Computed values

According to r²SCAN, Cs2CoO3 (C2/m) has a mean atomic volume of 21.9 Å³ per atom.
At the r2SCAN+D4 level, P2NH3S2 (Cm) shows a theoretical density of 1.81 g/cc.
At the GGA-PBE level, T2-Ta5SiB2 (I4/mcm) shows a net magnetization of 0.00 μB/atom.
At the r2SCAN+rVV10 level, SrCrF4 (I4/mcm) shows a shear modulus of elasticity of 30 GPa and an elastic modulus (E) of 79 GPa.
At the GGA-PBE level, Y3Co2 (Pnnm) shows a formation energy of -0.17 eV atom⁻¹.
According to r2SCAN+D4, LaNbSe2Br5 (F222) has a theoretical density of 4.25 g/cc and a ΔE vs. competing phases of 74 meV atom⁻¹.
According to r²SCAN, Tl2Cu6Te7 (Immm) has a mean atomic volume of 25.6 Å³ per atom.
According to GGA-PBE, ScCrC2 (P63/mmc) has a theoretical density of 4.86 g/cc, a ΔE vs. competing phases of -3 meV atom⁻¹, a cohesive energy E_c of 6.35 eV atom⁻¹ and a N(E_F) of 0.46 per eV per atom.
At the r²SCAN level, Tl2CdGeTe4 (I-42m) shows a formation energy of -0.34 eV atom⁻¹.
According to r2SCAN+rVV10, BaZn2Sb2 (I4/mmm) has a theoretical density of 6.26 g/cc, a cohesive energy E_c of 2.85 eV atom⁻¹ and a N(E_F) of 0.06 per eV per atom.
At the r²SCAN level, Sr3BiI3 (Pm-3m) shows a formation energy of -1.71 eV atom⁻¹.
According to r²SCAN, TlBa2O3Br (P6_3/mmc) has a mean atomic volume of 23.8 Å³ per atom.
According to r2SCAN+D4, La3TeS2Br3 (P21/m) has a mean atomic volume of 32.0 Å³ per atom.
According to r²SCAN, ordered Ba0.5Sr0.5ZrO3 (P4/mmm) has a mean atomic volume of 14.6 Å³ per atom.
According to r²SCAN, LaGeRuO6 (P-31m) has a formation energy of -2.13 eV atom⁻¹.
At the HSE level, BaTiF6 (R-3m) shows a net magnetization of 0.00 μB/atom.
According to r²SCAN, Sr2FeRuO6 (P4/mmm) has a largest local moment of 3.74 μB, a saturation magnetization of 0.00 T and an energy of the lowest non-ferromagnetic order relative to the ferromagnetic state of -84 meV per magnetic atom.
According to HSE, Tl3TaS4 (I-43m) has a computed direct gap E_g^dir of 3.42 eV, a theoretical density of 6.45 g/cc and a ΔE vs. competing phases of 10 meV atom⁻¹. Experiment gives Tl3TaS4 (I-43m) a band gap of 2.7 eV (optical absorption edge).
At the GGA-PBE level, NaLu3O4I2 (Cmcm) shows a mean atomic volume of 21.0 Å³ per atom.
According to PBEsol+DMFT at 600 K, paramagnetic, Sr2CrMn2As2O2 (I4/mmm) (double counting: following, kelvin: 600) has a paramagnetic bandgap E_g calculated with DMFT of 0.4 eV, a DMFT long-time local moment along one axis in the paramagnetic state, maximum over sites of 4.5 μB and a largest DMFT instantaneous on-site magnetic moment (z component) of 4.59 μB.
According to HSEsol, KSb (C2221) has a net magnetization of 0.00 μB/atom.
At the r²SCAN level, Gd4O5F2 (R-3m) shows a net magnetization of 0.00 μB/atom.
According to GGA-PBE, PN2H (P2_12_12_1) has a theoretical density of 2.48 g/cc and a cohesive energy E_c of 4.42 eV atom⁻¹.
According to r2SCAN+rVV10, K3PaSe4 (Cmcm) has a mean atomic volume of 31.6 Å³ per atom.